Simulation summary

| Formula | Space group | System | lab value | Theory | Remark | Result |
|---|---|---|---|---|---|---|
| YAl2N3 | Cmc21 | (110)-oriented surface, slab thickness = 10.0 Å | - | rev-vdW-DF2 | doubtful: it includes the strain energy of another functional's geometry | surface energy 1.85 J/m² |
| ordered Hf0.5Ti0.5Si2 | F222 | (110)-oriented surface, slab thickness = 4.2 Å | - | r2SCAN | - | computed band gap 0.00 eV |
| InGa3Al2N6 | P3m1 | neutral Ga vacancy (site 3 of 3), 36-atom host supercell | - | PBEsol | - | mean outward shift of the defect site's first shell of neighbours 0.229 Å; largest shift of a host atom 0.233 Å |
| AlTaO4 | C2/m | (110)-oriented surface, slab thickness = 3.6 Å | - | PBE | - | mean distance to the nearest neighbour 1.858 Å; distance between the film's outermost nuclei 2.984 Å; shortest distance between two atoms 1.825 Å |
| Ge3N4 | - | (0001)-oriented film, t ≈ 8 Å, outermost N atoms replaced with P | - | PBE | - | mean distance to the nearest neighbour 1.838 Å; height between the outermost atoms 8.689 Å; distance from a replaced site to the nearest atom of the rest of the film 2.361 Å |
| InTe | R3m | - | InTe (I4/mcm): band gap 0.22 eV (polycrystal, optical absorption) | HSE06@PBE | - | computed band gap 0.67 eV |
| ZrPtGe2 | Pmma | - | - | LDA | - | volume 16.8 Å³ per atom |
| Si | Ia-3 | (001)-oriented surface, slab thickness 10.0 Å, H-passivated | - | PBE | - | electron affinity 3.88 eV |
| InP | I-4m2 | Zn replacing In, doped at 1 in 16, biaxially strained by +2% in the (001) plane | - | PBEsol | doubtful | substitution energy 0.60 eV |
| IrPtAl2 | P4/mmm | neutral Al-on-Pt antisite, 32-atom cell, from the pure elements | - | PET-OMat-S (machine-learned potential) | - | defect formation energy 1.67 eV |
| Al4P3As | Amm2 | Pb substituting for Al (next to 2 As and 2 P), 25% Pb | - | PBE+D3 | - | computed gap between filled and empty levels 0.000 eV |
| ordered W0.5Mo0.5Si2 | C2/m | (100)-oriented surface, slab thickness = 3.9 Å | - | PBEsol | - | surface energy 2.65 J/m² |